| compound | symmetry | system | functional | computed band gap [eV] | measured |
|---|---|---|---|---|---|
| hexagonal Fe-Sn compound Fe$_7$Sn$_4$ | P$\bar{6}$m2 | - | WC | 0.00 | - |
| trigonal ordered WSe$_{1.5}$Te$_{0.5}$ | P3m1 | +1% isotropic strain within the (0001) plane | HSE06@PBE | 1.12 | - |
| InNaO | P4/mmm | - | MS2 | 0.00 | - |
| orthorhombic Ru-Al compound RuAl$_2$ | Fddd | uniaxial strain ε = +2% along [100] | GW (G0W0 from PBE) | 0.92 | unstrained RuAl2 (Fddd): band gap 0.3 eV (polycrystal, 95% dense, Arrhenius fit of resistivity above 500 K) |
| orthorhombic B$_8$N$_7$P | Fmm2 | - | HSE06@PBE | 2.93 | - |
| willemite-II Si$_3$N$_4$ | - | - | DFT (PBE) | 4.05 | Si3N4 (amorphous): band gap 5.0 eV (298 K) |
| trigonal LaYSc$_2$O$_6$ (lanthanum yttrium scandium oxide) | P$\bar{3}$m1 | -1.5% (0001) biaxial strain, out-of-plane dimension fixed | r2SCAN meta-GGA | 3.74 | - |
| CaSnCl4 | P4/nmm | - | HSE06 hybrid DFT | 3.78 | - |
| rhombohedral Sb$_2$STe$_2$ | R3m | +1.5% isotropic strain within the (0001) plane | PBE+D3(BJ) | 0.32 | - |
| tetragonal NiSi (nickel silicide) | P4/mmm | - | WC | 0.00 | NiSi (Pnma): band gap 0 eV (a metal, no gap) |
| monoclinic HfZr$_2$SnS$_8$ (hafnium zirconium tin sulfide) | C2/m | +1.5% isotropic strain within the (001) plane | DFT (PBE) | 0.00 | - |
| orthorhombic ZnSiO$_3$ | Ibam | uniaxially strained by +1% along [010], zero transverse strain | DFT (PBEsol) | 3.40 | - |
| Mg2SSe | P3m1 | at 4 GPa | DFT-LDA | 2.81 | - |
| orthorhombic NaBiS$_2$ (sodium bismuth sulfide) | Fdd2 | - | HSE06@PBE | 1.31 | NaBiS2 (alloy, Fm-3m): band gap 1.4 eV (nanostructure, optical absorption) |
| hexagonal ordered Ta$_{0.5}$Nb$_{0.5}$C | P$\bar{6}$m2 | -2.4% isotropic strain within the (0001) plane | DFT (PBEsol) | 0.00 | - |
| tetragonal CrNi$_3$Tl$_2$Se$_4$ (chromium nickel thallium selenide) | P$\bar{4}$m2 | uniaxial strain ε = -0.5% along [001] | DFT (PBE) | 0.00 | - |
| Mg2Cd2SSeTe2 | Pmm2 | -0.5% biaxial strain in the (001) plane | DFT (PBE) | 1.12 | - |
| orthorhombic TiF$_2$Cl$_2$ | Cmmm | +1% (010) biaxial strain, out-of-plane dimension fixed | r2SCAN meta-GGA | 1.55 | - |
| Hf3Pt | P63/mmc | at 5 GPa | LDA (VWN) | 0.00 | - |
| orthorhombic W-Pt compound W$_3$Pt | Cmmm | P = 4.5 GPa | DFT (PBE) | 0.00 | - |
| SnPtS2Se2 | - | sheet, +2% uniaxial strain in its plane, at right angles to a shortest lattice vector, other dimensions held | DFT (PBEsol) | 0.86 | - |
| nickeline (NiAs) | - | - | vdW-DF2 | 0.00 | band gap 0 eV (niccolite, metallic, no gap) |
| Ga4Al2As5Sb | Pm | - | GW (G0W0 from PBEsol) | 0.95 | - |
| monoclinic MgCd$_2$Se$_3$ (magnesium cadmium selenide) | P2$_1$ | uniaxial strain ε = -1% along [010] | mBJ | 2.52 | - |